full-Heusler Rh<sub>2</sub>MnGe
functional: SevenNet-0 (machine-learned potential)
E<sub>form</sub>: -0.5 eV per atom

ScSb<sub>3</sub>Ga<sub>4</sub>O<sub>12</sub> (#3)
functional: DFT (PBEsol)
m<sub>h</sub>* (harmonic average over directions): 1.261 m0
max. Γ phonon freq. (computed cell): 742.8 cm⁻¹

W<sub>2</sub>V (#139)
functional: DFT (PBEsol)
average volume per atom: 15 Å³/atom

Zn<sub>2</sub>PtY<sub>3</sub> (#164)
functional: PET-OMat-S (machine-learned potential)
B<sub>0</sub>: 75 GPa

CdPb<sub>4</sub>STe<sub>4</sub> (#166)
functional: AM05
remark: doubtful: it includes the strain energy of another functional's geometry
E<sub>form</sub>: -0.4 eV per atom

Na<sub>2</sub>CsSbO<sub>4</sub> (#121)
functional: SevenNet-0+D3(BJ) (machine-learned potential)
minimum optical phonon frequency ω<sub>min</sub> at the Γ point (imaginary modes negative): 85.16 cm⁻¹

Al3GaTe2SeS (Cm)
functional: HSE06+D3(BJ)
computed bandgap: 1.6 eV

Rh<sub>2</sub>CaMgGe<sub>2</sub> (#99)
functional: MS1
DOS within ~0.2 eV of E<sub>F</sub>: 0.415 states/eV per atom

LuRb<sub>3</sub>Cl<sub>6</sub> (#148)
functional: SevenNet-0 (machine-learned potential)
stiffness matrix element C11: 21.77 GPa
stiffness matrix element C12: 13.74 GPa
stiffness matrix element C13: 9.28 GPa
stiffness matrix element C33: 24.16 GPa
stiffness matrix element C44: 1.60 GPa

ordered Hg<sub>0.5</sub>Zn<sub>0.5</sub>Te (#122), at 3 GPa
functional: HISS
average volume per atom: 30 Å³/atom

AlGa<sub>2</sub>N<sub>2</sub>P (#156), +2% equibiaxial strain in (11-20)
functional: mTASK
DOS within ~0.2 eV of E<sub>F</sub>: 0.040 states/eV per atom

RbHS (Cmcm), -1% biaxial strain in the (001) plane
functional: BEEF-vdW
energy relative to the unstrained structure: 0.512 meV/atom
half-trace of the in-plane stress tensor (compression negative): -0.223 GPa

stannite copper manganese tin selenide, +2% equibiaxial strain in (001)
functional: r²SCAN+rVV10
DOS within ~0.2 eV of E<sub>F</sub>: 0.043 states/eV per atom
spin polarization around the Fermi energy: 57.20 %
largest on-site spin moment: 4.421 Bohr magnetons

Hg<sub>2</sub>AgBSe<sub>4</sub> (#82), +0.8% equibiaxial strain in (001)
functional: HSE06 hybrid DFT
average volume per atom: 24 Å³/atom

Zn<sub>2</sub>BeMgTe<sub>4</sub> (#160)
functional: DFT (PBEsol)
stiffness matrix element C13: 28.37 GPa
stiffness matrix element C33: 93.44 GPa
stiffness matrix element C44: 16.81 GPa
VRH Poisson's ratio: 0.307
longitudinal wave speed c<sub>L</sub> in a polycrystal: 3.867 km/s
polycrystalline transverse sound velocity: 2.039 km/s

SiH (#166)
functional: rev-vdW-DF2
average volume per atom: 16 Å³/atom
expt.: SiH (P-3m1): volume 17.15 Å³/atom (diffraction)

CsYS2 (R-3m)
functional: HSE06 hybrid DFT
computed bandgap: 3.1 eV

Sc2InAlN4 (R3m)
functional: DFT (PBEsol)
effective mass of electrons: 0.43 m0

ordered PbHf<sub>0.5</sub>Zr<sub>0.5</sub>O<sub>3</sub> (#1)
functional: HISS
minimum optical phonon frequency ω<sub>min</sub> at the Γ point (imaginary modes negative): -33.89 cm⁻¹

Cu<sub>9</sub>Pd<sub>2</sub>Li (#164)
functional: HISS
DOS within ~0.4 eV of E<sub>F</sub>: 0.198 states/eV per atom
max. Γ phonon freq. (computed cell): 370.2 cm⁻¹
E<sub>mix</sub> (ref. PdCu<sub>3</sub> and LiCu<sub>3</sub>, both Pm-3m): -14.75 meV/atom

InAsSSe₃ (P1)
functional: TM
average volume per atom: 27 Å³/atom

ordered Cs<sub>0.5</sub>Rb<sub>0.5</sub>Li<sub>2</sub>As<sub>0.5</sub>P<sub>0.5</sub> (#25)
functional: PET-MAD-S 1.6+D3(BJ) (machine-learned potential)
average volume per atom: 24 Å³/atom

tetraindium tritelluride (#166), keeping the Bi<sub>4</sub>Te<sub>3</sub> lattice
functional: DFT (PBEsol)
mean nearest-neighbour (NN) spacing: 3.125 angstrom
average In-site bond length (first coordination sphere): 3.204 angstrom

SnZn<sub>2</sub>Mg<sub>3</sub> (#123)
functional: r2SCAN meta-GGA
lattice constant a: 3.279 angstrom
unit-cell edge length c: 10.83 angstrom
mass density: 4.598 g/cm^3
mean nearest-neighbour (NN) spacing: 2.882 angstrom
mean interatomic distance between magnesium and its 8 nearest neighbouring atoms: 2.946 angstrom